r²SCAN run on Hf₂IrPd (C2/m) finished: volume = 18.2 Å³/atom
r²SCAN+rVV10 run on Ba₄InO (I4₁/a) finished: volume = 43.4 Å³/atom
r²SCAN run on Sn₂HgO₂Cl₂ (C2/m) finished: volume = 22.3 Å³/atom
SevenNet-0 (machine-learned potential) run on Co11NiZn4C2 (I4mm) finished: volume = 11.0 Å³/atom
r²SCAN run on VSn₂ (P6₄22) (remark: doubtful) finished: volume = 19.7 Å³/atom; vs lab value: VSn2 (Fddd): volume = 20.24 Å³/atom (diffraction)
GGA-PBEsol run on YPd2Si (P63/mmc) finished: volume = 17.6 Å³/atom
r²SCAN run on Au₂In₆Sn (P-3m1) finished: volume = 25.7 Å³/atom
r²SCAN run on BAl4PSb2As2 (Pm) finished: volume = 22.9 Å³/atom
GGA-PBEsol run on Mg₈Ag₆Sn (R-3) finished: volume = 20.6 Å³/atom
GGA-PBEsol run on Rb₅AgAs₂ (R-3m) finished: volume = 35.2 Å³/atom
MACE-MPA-0+D3(BJ) (machine-learned potential) run on Rb₂InGaAs₂O (Cm) finished: volume = 25.3 Å³/atom
r²SCAN run on Mg₄HfAg₅ (P4/mmm) finished: volume = 18.3 Å³/atom
MACE-MPA-0 (machine-learned potential) run on Ca2NiCu (R3m) finished: volume = 26.4 Å³/atom
r²SCAN run on Ti₂Pd₂AlSb (I-42d) finished: volume = 18.7 Å³/atom
GGA-PBEsol run on copper antimony disulphide (CuSbS₂) (C2/c) finished: volume = 20.2 Å³/atom; vs lab value: CuSbS2 (Pnma): volume = 20.70 Å³/atom (diffraction)
r²SCAN+SOC run on Mg₂WPd₉ (P4/mmm) finished: volume = 15.1 Å³/atom
EAM (force field) run on Ni₂Pd₂Cu (Cmcm) finished: volume = 12.9 Å³/atom
rVV10 run on vanadium(IV) selenide (VSe₂) (Cmce) finished: volume = 21.0 Å³/atom
HSE run on Ca4AlGa3As4O4 (Cm) finished: volume = 18.9 Å³/atom
MACE-MPA-0 (machine-learned potential) run on LaFeSi2 (Cmcm) finished: volume = 18.1 Å³/atom
GGA-PBEsol run on FrAgSnCl5F (P1) finished: volume = 31.0 Å³/atom
LDA run on Co₅Te₆ (R-3) finished: volume = 18.1 Å³/atom
HSE06+D3 run on Ga2Se5 (C2/m) finished: volume = 25.9 Å³/atom
r²SCAN run on ZrTi₂Pd₄Sb₄ (I-42m) finished: volume = 21.8 Å³/atom